{"compound": "monoclinic Pb3S2I2 (110)", "space_group": "C2/m, monoclinic", "system": "12.3 Å slab", "method": "r2SCAN", "computed direct band gap [eV]": 2.126}
{"compound": "alpha-PbO2-type tin(IV) oxide", "method": "HSE06", "computed VBM–CBM gap [eV]": 3.22, "experiment": "SnO2 (Pbcn): band gap 3.74 eV (film, optical transmission)"}